Computed values

When Lu₂PN (P4/mmm, #123) is calculated with PBE, the density of states within about 0.2 eV of the Fermi energy is 0.073 states/eV per atom, the GH is 89.81 GPa, the Hill-averaged Young's modulus is 212.1 GPa, the second-order elastic constant C11 is 224.9 GPa, the second-order elastic constant C12 is 64.23 GPa and the second-order elastic constant C13 is 41.21 GPa.

When CoRu (P4/mmm, #123) is calculated with PBEsol, the density of states within about 0.2 eV of the Fermi energy is 1.392 states/eV per atom, the ⟨vF⟩ is 4.022 10⁵ m/s, the spin polarization P close to the Fermi level is 14.53 %, the GH is 177.3 GPa, the Hill-averaged Young's modulus is 444.6 GPa and the second-order elastic constant C11 is 533.6 GPa.

We ran PBE on VPtTe₄ (P2/m, #10) (ε_biax = -3% in the (001) plane) and found that its density of states within about 0.2 eV of the Fermi energy is 0.491 states/eV per atom, its spin polarization P close to the Fermi level is 35.27 % and its largest local magnetic moment (spin contribution) is 2.064 μ_B.

We ran LDA on GeSi₂C₂Sn (P3m1, #156) and found that its density of states within about 0.2 eV of the Fermi energy is 0.141 states/eV per atom.

When NbTiN2 (P4/mmm) (+2% biaxial strain in the (100) plane, other dimensions held) is calculated with MS2, the density of states within about 0.2 eV of the Fermi energy is 0.460 states/eV per atom and the ⟨vF⟩ is 7.815 10⁵ m/s.

We ran PBEsol on VBiAl₂O₆ (R3, #146) and found that its density of states within about 0.2 eV of the Fermi energy is 0.546 states/eV per atom, its spin polarization P close to the Fermi level is 100 % and its largest local magnetic moment (spin contribution) is 1.855 μ_B.

We ran PBEsol on La2TiFeO6 (R-3) (+2% biaxial strain in the (0001) plane) and found that its density of states within about 0.2 eV of the Fermi energy is 0.282 states/eV per atom, its spin polarization P close to the Fermi level is -100 %, its largest local magnetic moment (spin contribution) is 3.532 μ_B, its strain energy per atom is 7.826 meV atom⁻¹ and its average in-plane stress (σxx + σyy)/2 (tensile > 0) is 5.690 GPa.

When CsAlSTe (Pmm2, #25) is calculated with PBEsol, the density of states within about 0.2 eV of the Fermi energy is 0.093 states/eV per atom.

When TaNbCo₆ (P-6m2, #187) (uniaxial strain ∥ [0001]: -2.4%) is calculated with PBEsol, the density of states within about 0.2 eV of the Fermi energy is 0.951 states/eV per atom, the strain energy per atom is 9.758 meV atom⁻¹ and the uniaxial stress σ (positive in tension) is -10.93 GPa.

When ZrTiCo₂Si₄ (Pm, #6) (ε_biax = +3% in the (100) plane) is calculated with PBEsol, the density of states within about 0.2 eV of the Fermi energy is 0.544 states/eV per atom, the strain energy per atom is 22.48 meV atom⁻¹ and the average in-plane stress (σxx + σyy)/2 (tensile > 0) is 8.612 GPa.

We ran optB86b-vdW on CsCl-type PdLi (Pm-3m, #221) and found that its density of states within about 0.2 eV of the Fermi energy is 0.346 states/eV per atom and its ⟨vF⟩ is 7.483 10⁵ m/s.

We ran LDA on Ba₃Si (P6₃/mcm, #193) and found that its density of states within about 0.2 eV of the Fermi energy is 1.561 states/eV per atom.

When GaSbI (P-3m1, #164) is calculated with vdW-DF-C09, the density of states within about 0.2 eV of the Fermi energy is 0.386 states/eV per atom.

When SnSTe (R3m, #160) is calculated with PBE, the density of states within about 0.2 eV of the Fermi energy is 0.629 states/eV per atom and the ⟨vF⟩ is 5.757 10⁵ m/s.

When AuAgGa₂ (Fm-3m, #225) (P = 3 GPa) is calculated with PBEsol+D3(BJ), the density of states within about 0.2 eV of the Fermi energy is 0.383 states/eV per atom and the ⟨vF⟩ is 10.34 10⁵ m/s.

When NiSi2 (Fm-3m) (-3% uniaxial strain along [110], other dimensions held) is calculated with LDA, the density of states within about 0.2 eV of the Fermi energy is 0.294 states/eV per atom and the ⟨vF⟩ is 6.314 10⁵ m/s.

When K₄PtNi (R-3m, #166) (uniaxial strain ∥ [1-100]: +2%) is calculated with LDA (VWN) (remark: doubtful), the density of states within about 0.2 eV of the Fermi energy is 0.671 states/eV per atom and the largest local magnetic moment (spin contribution) is 0.142 μ_B.

We ran PBEsol on AgCuPtSn (F-43m, #216) and found that its density of states within about 0.2 eV of the Fermi energy is 0.326 states/eV per atom and its ⟨vF⟩ is 10.08 10⁵ m/s.

When 1T-PtSe₂ (P-3m1, #164) (uniaxial strain ∥ [1-100]: -3%) is calculated with LDA (VWN), the density of states within about 0.2 eV of the Fermi energy is 0.255 states/eV per atom.

When CsCl-type VFe is calculated with LDA, the density of states within about 0.2 eV of the Fermi energy is 1.456 states/eV per atom, the ⟨vF⟩ is 2.626 10⁵ m/s, the spin polarization P close to the Fermi level is 57.57 %, the GH is 53.64 GPa, the Hill-averaged Young's modulus is 150.7 GPa and the second-order elastic constant C12 is 242.7 GPa. Measurements on it find a shear modulus of 65.6 GPa (ultrasonic pulse-echo).

When TiAl₂ (Fm-3m, #225) (lattice parameters set to PtAl₂ values) is calculated with r2SCAN, the density of states within about 0.2 eV of the Fermi energy is 0.540 states/eV per atom and the ⟨vF⟩ is 5.016 10⁵ m/s.

We ran LDA on Ni4AgCuSn2 (R-3m) (+1.6% uniaxial strain along [1-100]) and found that its density of states within about 0.2 eV of the Fermi energy is 0.575 states/eV per atom.

We ran PBEsol on VNbO4 (Cmmm) (on the lattice of TaNbO4) and found that its density of states within about 0.2 eV of the Fermi energy is 0.531 states/eV per atom and its spin polarization P close to the Fermi level is 76.28 %.

When IrCuAl₂ (P4mm, #99) is calculated with r2SCAN, the density of states within about 0.2 eV of the Fermi energy is 0.384 states/eV per atom and the ⟨vF⟩ is 4.403 10⁵ m/s.